Zr3O (R-3c); PBE; density of states at the Fermi energy 0.392 states/eV per atom
ZnCo₂Ge (Fm-3m, cubic), at the lattice parameters of FeCo₂Ge; vdW-DF-cx; calculated VBM–CBM gap 0.00 eV
B2 PdIn, +3% biaxial strain parallel to (001); PBE (remark: without LO-TO splitting); ω_max(Γ) 128 1/cm
Ge₂CN₄ (Aea2, orthorhombic), at the lattice parameters of Si₂CN₄; GLLB-SC; calculated VBM–CBM gap 5.49 eV
ReO3-type scandium fluoride; PET-MAD-S 1.6 (machine-learned potential); E_form -4.28 eV/atom [experiment: formation enthalpy = -389.4 kcal/mol (298 K)]
GeSi₆C₇ (R3m, rhombohedral); GFN1-xTB (tight binding); volume per atom 11.4 Å^3/atom
K2As2SnS6 (P-3); r²SCAN; calculated minimum direct band gap 2.000 eV
Ga₃AlPAs₃ (Cm, monoclinic), +1.6% biaxial strain parallel to (010); PBEsol; effective mass of electrons 0.06 m0
TiFeO3 (R3c), at 5 GPa; PBEsol; cell parameter a 5.002 angstrom; c lattice constant 13.66 angstrom; calculated density 5.106 g/cm³; mean distance to the closest neighbouring atom 1.912 angstrom; mean distance d_avg of the 6 nearest atoms from the Fe site 2.051 angstrom [experiment: TiFeO3 (LiNbO3-type, R3c) at ambient pressure: a = 5.124, c = 13.747 Å (hexagonal setting, synchrotron powder XRD); TiFeO3 (wangdaodeite (LiNbO3 type), R3c) at ambient pressure: density = 4.9 g/cm³]
Co4Pt3Pd (Pmmm), at 16 GPa; PBEsol; volume per atom 12.1 Å^3/atom
LiZn (P4/mmm, tetragonal); PBEsol; DOS near EF (about ±0.2 eV) 0.310 states/eV per atom; ⟨vF⟩ 10.75 10⁵ m/s
ordered In₀.₆₂₅Al₀.₃₇₅N (C2/m, monoclinic), -0.5% biaxial strain parallel to (010); PBEsol; effective mass of electrons 0.16 m0
Pt₂NiCu₃ (P-3m1, trigonal), +1% biaxial strain parallel to (0001); PBE; volume per atom 13.5 Å^3/atom
ordered Ti₀.₅Zr₀.₅O₂ (Cmmm, orthorhombic), at the lattice parameters of HfZrO₄; PBEsol (remark: without LO-TO splitting); ω_max(Γ) 693 1/cm [experiment: unstrained Ti0.5Zr0.5O2 (zirconium titanate, Zr/Ti disordered, Pbcn): highest zone-centre phonon = 790 cm⁻¹ (powder, Raman spectroscopy)]
PtPdSi₂ (Pmc2₁, orthorhombic), +1.2% biaxial strain parallel to (010); PBE; distance from Pd to its farthest first-shell neighbor 2.937 angstrom; εzz (z normal to the (010) plane) -1.167 %
PbGe₂C (R3m, rhombohedral), -1.6% biaxial strain parallel to (11-20); LDA; volume per atom 18.9 Å^3/atom
ε-silver vanadium oxide (C2/m, monoclinic), +3% strain along [001], no Poisson relaxation; PBE (remark: doubtful); effective mass of electrons 1.51 m0
TaNb₃As₂P₂ (Cm, monoclinic), +1% biaxial strain parallel to (001); r²SCAN; cell parameter a 12.22 angstrom; lattice parameter b 3.410 angstrom; c lattice constant 6.766 angstrom; calculated density 8.249 g/cm³; mean distance to the closest neighbouring atom 2.568 angstrom; minimum distance from Ta to its nearest neighbors 2.542 angstrom
Li₄Na₂HgPb (P4/mmm, tetragonal), +1.6% biaxial strain parallel to (001); PET-OMAD-S (machine-learned potential); volume per atom 20.8 Å^3/atom
InGaSe2 (R3m), -1.6% biaxial strain in the (0001) plane; PBE+D3(BJ); energy relative to the unstrained structure 4.126 meV atom⁻¹; ⟨σ∥⟩ (tension positive) -1.530 GPa
WN (P63/mmc), -3% biaxial strain in the (0001) plane; r²SCAN; DOS near EF (about ±0.2 eV) 0.305 states/eV per atom; energy relative to the unstrained structure 52.27 meV atom⁻¹; ⟨σ∥⟩ (tension positive) -29.30 GPa
TaW₄GeSi₉ (I4mm, tetragonal); PET-OMAD-S (machine-learned potential); lowest optical phonon frequency at Γ (imaginary shown as negative) 65.26 1/cm
ordered Ge₀.₄Si₀.₆C (P3m1, trigonal), +1.5% biaxial strain parallel to (0001); PBE; εzz (z normal to the (0001) plane) -0.294 %
Ge₂SiN₄ (Cc, monoclinic), -3% strain along [010], no Poisson relaxation; PBEsol; static dielectric constant 11.3
alpha-quartz germanium dioxide; HSE03; calculated minimum direct band gap 5.104 eV [experiment: band gap = 6.6 eV (hexagonal, quartz type)]
TaW (Cmmm, orthorhombic), uniaxially strained by +1% along [010]; SevenNet-0 (machine-learned potential); energy relative to the unstrained structure 0.808 meV atom⁻¹; uniaxial normal stress (compression negative) 1.509 GPa
MoRu (P4/mmm, tetragonal); PBE (remark: without LO-TO splitting); ω_max(Γ) 206 1/cm
AgMnInF₆ (P321, trigonal); PBE+U; magnetic moment 0.56 Bohr magnetons per atom
RbNaH2O2 (Pm), -1% uniaxial strain along [001]; HSE06@PBE; calculated VBM–CBM gap 4.35 eV
Pb₂TiHfO₆ (P4/mmm, tetragonal), 4 GPa; GLLB-SC; directionally averaged hole effective mass (harmonic mean) 0.520 m0
ordered In₀.₅Ga₀.₅S, two-dimensional (2D) nanosheet, isotropic in-plane strain of +0.5%; HSE06 (remark: doubtful); E_vac − E_CBM 4.06 eV
half-Heusler TiFeTe; r²SCAN; effective mass of electrons 0.68 m0